Computed values

Al2GaInSe4, neutral aluminum-site vacancy (VAl) (next to 1 In and 3 Se) in a sheet, 32-atom supercell by DFT-PBE => CBM depth below vacuum 5.68 eV
wurtzite GaN (#186), (10-10)-oriented surface, slab thickness = 8.4 Å by PBE0@PBE => CBM depth below vacuum 3.57 eV; vs experimental value: electron affinity = 4.06 eV ((10-10) face, scanning tunnelling spectroscopy in vacuum)
hexagonal NbTe4W (#187) by rev-vdW-DF2 => near-Fermi-level density of states (DOS, window half-width ≈ 0.4 eV) 0.473 states/eV per atom
wurtzite HgTe, (10-10)-oriented surface, slab thickness = 16.0 Å by DFT-PBEsol => IP 4.86 eV; vs experimental value: HgTe (F-43m): ionisation energy = 5.5 eV (photoelectric threshold)
tetragonal Ge2HfO8Zr (#82) by DFT-PBEsol (remark: doubtful) => direction-averaged hole mass mh (harmonic mean) 1.387 mₑ
β-InSe, sheet, number of layers: 1 by PBE+D3(BJ) => CBM depth below vacuum 4.37 eV; vs experimental value: InSe (layered, R3m): electron affinity = 4.45 eV (few layers)
Zr2NbCN2 (Imm2), (010) surface, 4.5 Å film by DFT-PBEsol => work function 2.77 eV
orthorhombic O6Pb2SnTi (#38), (010)-oriented surface, slab thickness = 4.0 Å by DFT-PBE => calculated smallest direct gap 1.497 eV
monoclinic As2Nb (#12), (010)-oriented surface, slab thickness = 6.8 Å by SevenNet-0 (machine-learned potential) => surface energy γ 1.26 J m-2
tetragonal GeRu2Zn (#123) by r2SCAN+rVV10 => near-Fermi-level density of states (DOS, window half-width ≈ 0.2 eV) 0.974 states/eV per atom, average Fermi velocity 3.785 10⁵ m/s
monoclinic MoS2Se2W (#8) by r2SCAN+D3(BJ) => calculated smallest direct gap 1.565 eV; vs experimental value: MoS2Se2W (alloy, P63/mmc): optical gap = 1.74 eV (nanostructure, UV-Vis absorbance)
Li2AlGaC2 (P-4m2) by DFT-PBEsol (remark: doubtful) => average electronic part of the relative permittivity 8.040, n_avg (long-wavelength limit, mean over directions) 2.835